triclinic KH2PO4 [P-1] by DFT (r2SCAN) => VB1–VB2 splitting 0.01 eV
hexagonal Nb2MnSi3 [P6_3/mmc] by DFT (r2SCAN) => CIELAB lightness L* 77, CIELAB a* 2, colour coordinate b* -5, C* value in CIELAB color space 5
tetragonal TaCo2Ni [I-4m2] by DFT (r2SCAN) => magnetization 0.50 T, spin polarisation P(EF) -33 %
cubic Mn2CrAl [Fm-3m] by DFT (r2SCAN) => DOS at EF 0.70 per eV per atom
rhombohedral MgZr2Al3 [R-3m] by DFT (r2SCAN) => intraband plasma frequency 2.71 eV, rms Fermi velocity ⟨v_F²⟩^(1/2) 3.43 ×10⁵ m/s, ρ·λ 23.9 ×10⁻¹⁶ Ω m², lowest plasma frequency ωp 2.50 eV, maximum Drude plasma frequency 2.81 eV, figure of merit ρλ along the optimal transport axis 22.6 ×10⁻¹⁶ Ω m²
NdCr2B6 [Immm] by DFT (r2SCAN) => shear modulus G 187 GPa, modulus of elasticity in tension 429 GPa, Poisson's coefficient ν 0.15, ρ_calc 6.07 g/cm3, hydrostatic bulk modulus 201 GPa, AU 0.18
rhombohedral LaMgPt2 [R-3m] by DFT (r2SCAN) => formation energy from the elements -1.1 eV atom⁻¹
trigonal Ti3CrC2As2 [P3m1] by DFT (r2SCAN) => mean atomic volume 13 Å^3/atom
rhombohedral Sr2Pt3O8 [R-3m] by DFT (r2SCAN) => VB1–VB2 splitting 0.94 eV
RbKSnSe2S [P-1] by r2SCAN+rVV10 => energy above the hull (EAH) 1 meV atom⁻¹, E_coh 3.36 eV atom⁻¹, ρ_calc 3.61 g/cm3, ΔEf with SOC -1.075 eV atom⁻¹
cubic AcH2 [Fm-3m] by DFT (r2SCAN) => average atomic basin volume of actinium from Bader analysis 28.8 Å^3, average atomic basin volume of hydrogen from Bader analysis 11.5 Å^3
SrMgNiF6 [P-31c] by r2SCAN+U shifted to the HSE06 gap => refractive index n (λ → ∞) 1.43, optical permittivity ε_opt 2.06, refractive index at a wavelength of 589 nm 1.44, Δn (long-wavelength limit) 0.004, refractive-index anisotropy at 589 nm 0.004, Abbe number (νd) 93
triclinic Cu5Ga4 [P-1] by DFT (r2SCAN) => theoretical VBM–CBM gap 0.0 eV
tetragonal Mo2B [I4/mcm] by DFT (r2SCAN) (remark: metallic, and in good metals electrons carry most of the heat) => bulk/shear modulus ratio 1.94, longitudinal wave velocity 7.46 km s⁻¹, transverse wave speed cT 4.12 km s⁻¹, Debye velocity 4.59 km s⁻¹, θD 595 K, minimum lattice thermal conductivity κ_min 1.7 W/(m·K) [experiment: Debye temperature = 478 K (calorimetric, low-temperature specific heat)]
monoclinic BaUMoO6 [C2/c] by r2SCAN+U => electric field gradient Vzz at Ba -6.53 ×10²¹ V/m², EFG asymmetry (Ba) 0.11, magnitude of the Ba quadrupole coupling constant 37.3 MHz, max. NQR freq. (Ba) 18.7 MHz, electric field gradient Vzz at Mo -9.92 ×10²¹ V/m², EFG asymmetry (Mo) 0.07
orthorhombic NH4ScF4 [Pnma] by r2SCAN+rVV10 => electron effective mass along the c axis 1.5 m_e, me*[010] 1.7 m_e
Ti2NiRu [P4/mmm] by DFT (r2SCAN) => volume-normalised absorption cross-section of a small spherical particle in water over 400–700 nm 8.4 μm²/μm³, volume-normalised absorption cross-section of a small spherical particle in water over 700–1350 nm 4.8 μm²/μm³
BaHgSe2 [Pmc21] by hybrid DFT (HSE06) => theoretical Eg (direct) 1.62 eV, theoretical band-gap energy (incl. SOC) 1.47 eV, theoretical minimum direct band gap with spin-orbit coupling 1.53 eV [experiment: band gap = 1.56 eV (optical diffuse reflectance spectroscopy)]
TlCuNpS3 [Cmcm] by DFT (r2SCAN) => ⟨q_Bader⟩(Tl) 0.68 e, ⟨q_Bader⟩(Cu) 0.46 e, ⟨q_Bader⟩(Np) 1.99 e, ⟨q_Bader⟩(S) -1.04 e
melanothallite (Cu2OCl2) by hybrid DFT (HSE06) => theoretical VBM–CBM gap 3.1 eV
tetragonal NdIr2Ge2 [P4/nmm] by DFT (r2SCAN) => C11 237 GPa, C12 134 GPa, C13 131 GPa, C33 257 GPa, C44 65.1 GPa, C66 51.4 GPa